Simulation summary

InSb2S4Cl [C2/m] was studied in r2SCAN+rVV10, where its binding energy per atom relative to free atoms equals 3.35 eV per atom.
Within HSEsol, orthorhombic Ba2HgS5 [#62] is found to have an E_f of -1.33 eV per atom.
orthorhombic Re2P [#62] was studied in RPBE, where its effective isotropic shear modulus μ equals 180 GPa, its E (polycrystalline average) equals 447 GPa, its ν (polycrystalline) equals 0.242, its elastic constant C11 equals 614 GPa, its elastic constant C12 equals 195 GPa and its elastic constant C13 equals 181 GPa.
Within r2SCAN0, monoclinic manganese thiophosphate (MnPS3) [#12] (geometry: r2SCAN-rVV10) is found to have a calculated energy gap of 4.02 eV. Experimentally, MnPS3 (C2/m) has a band gap of 2.94 eV (layered MPS3 structure, 5 K, optical).
Within r2SCANh, cubic GdPt2 [#227] is found to have an E_f of -1.18 eV per atom. In experiments on GdPt2 (Fd-3m), the formation enthalpy is -299.9 kJ/mol (powder, direct synthesis calorimetry).
orthorhombic gadolinium manganite (GdMnO3) [#62] was studied in PBE+U, where its cell volume per atom equals 12.1 Å³ per atom. Experimentally, GdMnO3 (Pnma) has a volume of 11.59 Å³/atom (diffraction).
Within vdW-DF-cx, monoclinic Na2CdGe2S6 [#9] is found to have a cell parameter a of 7.284 Å, a b-axis length of 12.685 Å, a cell length c of 11.559 Å and a crystallographic angle β of 98.96 deg.
Within BEEF-vdW, Ca4GdO(BO3)3 [Cm] is found to have a spin moment per Gd atom of 6.81 μB.
D03 triiron aluminide was studied in rev-vdW-DF2, where its spin moment per Fe atom equals 2.38 μB. Measurements on it find an ordered moment of 2.18 μB (for Fe).
scheelite-type europium(II) tungstate was studied in DFT-PBEsol, where its net magnetization equals 1.17 μB per atom.
Within DFT-PBEsol, orthorhombic Rb3Ti3O(PO4)3(P2O7) [#29] is found to have an E_f of -2.62 eV per atom.
Within MS2, Lu5Ge3 [P63/mcm] is found to have an E_f of -0.81 eV per atom. As measured, it has a formation enthalpy of -745 kJ/mol, or -0.965 eV per atom (give or take 0.023, at 298 K).